DFT results

In experiments on Mn2Ga5 (P4/mbm), the saturation moment per atom is 0.3871 μB (magnetisation measurement).
Task: estimate the DFT-PBEsol result for Mn2Ga5 [#127].
Answer: net magnetic moment μ 0.57 Bohr magnetons per atom

Task: estimate the DFT-r2SCAN result for the (10-11) surface plane of W7Cr6 [#166] (4.1 Å thin film).
Answer: net magnetic moment μ 0.94 Bohr magnetons per atom

Task: estimate the DFT-r2SCAN result for the (1 0 0) surface plane of Rh2O3(II)-type Fe2O3 (13.8 Å thin film).
Answer: net magnetic moment μ 1.95 Bohr magnetons per atom

Task: estimate the DFT (LDA) result for the (1 1 0) surface plane of Fe3Al5 [#123] (10.4 Å thin film).
Answer: net magnetic moment μ 0.28 Bohr magnetons per atom

Q: What does DFT-HSE06 give for the (10-11) surface of EuCd2Sb2 [P-3m1] (10.7 Å film)?
A: The net magnetic moment μ is 1.40 Bohr magnetons per atom.

Task: estimate the DFT-PBEsol result for Co4AlB [#97].
Answer: net magnetic moment μ 0.64 Bohr magnetons per atom

Task: estimate the rVV10+SOC result for a two-dimensional (2D) nanosheet of MnSnS4 [#10] (1 monolayer).
Answer: net magnetic moment μ 0.50 Bohr magnetons per atom

Q: What does DFT (LDA) give for the (1 0 0) surface plane of NpPd2Si2 [#139] (4.0 Å thin film) (remark: not the ground state)?
A: The net magnetic moment μ is 0.81 Bohr magnetons per atom.

Q: What does DFT-HSE06 give for β-Ni2P2O7 (remark: not the ground state)?
A: The net magnetic moment μ is 0.36 Bohr magnetons per atom.

Q: What does HISS give for the (110) surface of Fe3Al2B2 [Cmmm] (14.2 Å film)?
A: The net magnetic moment μ is 0.77 Bohr magnetons per atom.

Q: What does PBEsol+SOC give for double perovskite Ba2HoNbO6?
A: The net magnetic moment μ is 0.39 Bohr magnetons per atom.

Q: What does r2SCAN+rVV10 give for Pt7Ni2 [P-31m]?
A: The net magnetic moment μ is 0.47 Bohr magnetons per atom.